Simulation summary

## RbLuSe2 (R-3m)
PBE results
lattice constant a: 4.164 Å
lattice constant c: 23.93 Å
experiment: a = 4.129, c = 23.614 Å (153 K, diffraction)

## rhombohedral Y2AlN3 (yttrium aluminum nitride) (#146)
PBEsol results
lattice constant a: 6.329 Å
lattice constant c: 15.41 Å
density: 4.600 g/cm³
mean distance to the nearest neighbour: 2.037 Å
mean distance from Al to its 4 nearest neighbours: 2.003 Å

## TiCoGe (P-62m)
PBEsol results
lattice constant a: 6.093 Å
lattice constant c: 3.726 Å
density: 7.464 g/cm³
mean distance to the nearest neighbour: 2.440 Å
mean distance from Ge to its 9 nearest neighbours: 2.498 Å
experiment: a = 6.222, c = 3.727 Å (Fe2P type, hexagonal, X-ray diffraction)

## alpha-SrSi2, Al at the Si position, site fraction 1/16
r²SCAN results
lattice constant a: 6.564 Å
mean distance from the doped site to its 3 nearest neighbours: 2.458 Å
change in volume per atom: 0.946 %

## monoclinic Si4CGe3 (#6)
PBE results
lattice constant a: 6.499 Å
lattice constant b: 3.774 Å
lattice constant c: 12.35 Å

## monoclinic ordered In0.5Ga0.25Al0.25N (#6)
PBE results
lattice constant a: 5.529 Å
lattice constant b: 3.367 Å
lattice constant c: 5.833 Å

## cubic Cr-Ir compound Cr3Ir (#223)
PBE results
remark: doubtful
lattice constant a: 4.644 Å
experiment: a = 4.685 Å (diffraction)

## tetragonal Pb2CdSn3Te6 (lead cadmium tin telluride) (#123)
PBEsol results
lattice constant a: 4.463 Å
lattice constant c: 18.83 Å

## monoclinic ordered Ge0.25Si0.75O2 (#10), B at the Si position (site 1 of 2), B doping level: 8.33%
PBE results
lattice constant a: 4.307 Å
lattice constant b: 2.741 Å
lattice constant c: 8.667 Å
mean distance from the doped site to its 6 nearest neighbours: 1.951 Å
change in volume per atom: 0.871 %

## HfZr2CrN4 (R3m)
PBE results
lattice constant a: 3.195 Å
lattice constant c: 30.29 Å

## orthorhombic ordered Hf0.5Ti0.5O2 (#31)
PBEsol results
lattice constant a: 3.891 Å
lattice constant b: 6.221 Å
lattice constant c: 9.234 Å
density: 4.314 g/cm³
mean distance to the nearest neighbour: 1.884 Å
shortest distance between two atoms: 1.788 Å
experiment: Hf0.5Ti0.5O2 (Pbcn): density 7.21 g/cm³

## MgMnO3 (R-3), Zn substituting for Mg, 1 in 8
r²SCAN results
lattice constant a: 4.932 Å
lattice constant c: 13.71 Å
mean distance from the doped site to its 6 nearest neighbours: 2.119 Å
change in volume per atom: 0.218 %